Calculations on a two-dimensional (2D) nanosheet of Hf1 S2 Se2 Ti1 (in-plane strain: +0.8%, biaxial) with PBEsol yield a calculated lowest direct band-gap energy E_dir of 0.153 eV.
With SCAN, we obtain for MgZn3O4 (Pmm2) (-1.5% biaxial strain in the (001) plane) a calculated lowest direct band-gap energy E_dir of 1.633 eV. In experiments on MgZn3O4 (alloy, P63mc), the band gap is 3.83 eV (film, optical absorption).